First-principles data

AlGaTe₃ (Cc, monoclinic) | GW (G₀W₀@HSE06) | computed band gap 1.8 eV
(100)-oriented MgCa₂AsSb surface (Cmc2₁, orthorhombic), 6.6 Å thick film | r2SCAN meta-GGA | computed band gap 0.6 eV
Ba3Mg2As4 (C2/m), (010) surface, 9.1 Å film | HSEsol | computed band gap 0.5 eV
In3GaS6 (P1) | HSE06 hybrid DFT | computed band gap 2.3 eV
(110)-oriented ScY₂Mg surface (P4/mmm, tetragonal), 5.0 Å thick film | DFT-LDA | computed band gap 0.0 eV
(001)-oriented ZrIn₂Cl₆ surface (C2/m, monoclinic), 17.2 Å thick film | HSE06 hybrid DFT | computed band gap 3.3 eV
Au₃BaSi (I4mm, tetragonal) | HSE06 hybrid DFT | computed band gap 0.0 eV
Mo₆TiHf₇ (Pm, monoclinic) | HSE06 hybrid DFT | computed band gap 0.0 eV
Cu2SnS3, (010) film, about 11 Å thick (on the ordered crystal's own axes), with O for the outermost S | HSE06 hybrid DFT | computed band gap 0.4 eV
AlGa₃La (I4mm, tetragonal) | HSEsol | computed band gap 0.0 eV
ZnMg₃Ca₂ (P6₃/mmc, hexagonal) | HSE06 hybrid DFT | computed band gap 0.0 eV
ilmenite TiCdO₃ (R-3, rhombohedral) | DSH | computed band gap 5.4 eV; vs measured: TiCdO3 (R-3): band gap = 4.0 eV (film, 151.04 nm, UV-Vis transmission)